Simulation summary

| Crystal | Space group | System | observed | Functional | Remark | Result |
|---|---|---|---|---|---|---|
| ordered Na1.75Li0.25O | P-43m, No. 215 | - | - | PBE | - | volume per atom 13.9 A^3/atom |
| GaBP2 | R3m | (11-20) surface, 3.5 Å film | - | HSE06@PBE | - | VBM depth below vacuum 6.09 eV |
| ordered Ge0.1875Si0.8125 | Pm, No. 6 | V(Si)× (site 10 of 13), periodic cell with 32 atoms | - | PBE | - | computed HOMO-LUMO energy gap ΔEHL 0.000 eV |
| ordered GeS0.5Se0.5 | P21/m, No. 11 | - | - | rev-vdW-DF2 | - | volume per atom 22.2 A^3/atom |
| NbNO (110) surface | I41md, No. 109 | 7.0 Å thick | - | PBE | - | surface energy γ 1.32 J/m^2 |
| ordered Mg0.25Zn0.75O (010) surface | Amm2, No. 38 | 11.9 Å thick | - | PET-OMat-S (machine-learned potential) | - | surface energy γ 2.46 J/m^2 |
| L10 FeNi | P4/mmm | - | FeNi (alloy, Fm-3m): Debye temperature 419 K (from elastic constants, from low-temperature single-crystal elastic constants) | MEAM (force field) | - | isotropic shear modulus μ (Hill approximation) 70.91 GPa; Hill Young's modulus EH 188.0 GPa; Poisson's ratio (Voigt–Reuss–Hill average) 0.326; aggregate compressional wave velocity VP 5.761 km s⁻¹; vt (polycrystal) 2.930 km s⁻¹; θD from elastic constants 432.9 K |
| LaLi5Si4 | P4/m, No. 83 | - | - | PBE | - | volume per atom 17.7 A^3/atom |
| Zn2MgO3 (100) surface | C2/m, No. 12 | 4.5 Å thick | - | LDA | - | average distance from each atom to its closest neighbor 2.046 Å; slab thickness d between the centres of the outermost atoms 2.948 Å; minimum interatomic distance 2.016 Å |
| Ti (titanium) | Fm-3m, No. 225 | (111) facet, 19.0 Å thick | - | PBE | - | average distance from each atom to its closest neighbor 2.843 Å; slab thickness d between the centres of the outermost atoms 16.40 Å; minimum interatomic distance 2.781 Å |
| TaNbMo2Ir4Si4 | Pm | - | - | PBE | doubtful | heat of formation -0.68 eV per atom |
| ZrMg4GeO8 | I-4, No. 82 | - | - | LDA | doubtful: it includes the strain energy of another functional's geometry | heat of formation -2.84 eV per atom |
| HfZr | R-3m | - | - | PBE | - | a-axis lattice constant 3.187 Å; c lattice constant 15.62 Å; crystallographic density Dx 9.784 g/cc; average distance from each atom to its closest neighbor 3.187 Å; minimum interatomic distance 3.187 Å |
| HfSnS4 | Imma | - | - | MS2 | doubtful: it includes the strain energy of another functional's geometry | heat of formation -1.01 eV per atom |
| Ni2B | I4/mcm | - | - | PW91 | - | density of states within about 0.4 eV of the Fermi energy 0.639 states/eV per atom |
| PtSe2 (platinum diselenide) | - | V(Pt)× in a sheet, periodic cell with 36 atoms | - | PBE | - | VBM depth below vacuum 5.16 eV |
| ordered Ge1.5Si1.5N4 | P-6, No. 174 | B(Ge), site fraction 1/6 | - | PBE | doubtful: the moment doesn't fit the electron count, so bands are partly filled on this k-mesh | net μ_spin per cell 0.852 μB; largest local spin magnetic moment μ_spin 0.120 μB |
| hexagonal gadolinium oxide (0001) surface | P-3m1, No. 164 | 6.0 Å thick | - | PBE | - | surface energy γ 0.71 J/m^2 |
| Sc5InN6 | C2/m | - | - | PBE | - | a-axis lattice constant 14.05 Å; b 3.223 Å; c lattice constant 6.419 Å; crystallographic density Dx 4.972 g/cc; average distance from each atom to its closest neighbor 2.240 Å; ∠(a, c) of the conventional cell 103.2 degrees |
| BaCaSn2O6 | Fm-3m | - | - | vdW-DF2 | - | θD from elastic constants 497.8 K |
| ordered Ge0.125Si0.875 | R3m, No. 160 | Sb(Ge), site fraction 1/4 | - | LDA | - | energy of substitution 0.95 eV |
| Al3In3P2Sb4 | P3m1, No. 156 | N(P) (next to 4 In), site fraction 1/6 | - | PBE+D3(BJ) | doubtful: it includes the strain energy of another functional's geometry | energy of substitution 1.35 eV |
| TiZr2HfSi4 | Pm, No. 6 | Ti(Zr)× (site 2 of 2), periodic cell with 32 atoms | - | r2SCAN | - | average nearest-neighbor outward relaxation at the defect site -0.049 Å; largest host-atom relaxation distance 0.068 Å |
| Al3NiPt | P3m1, No. 156 | - | - | PBE | - | computed E_gap 0.00 eV |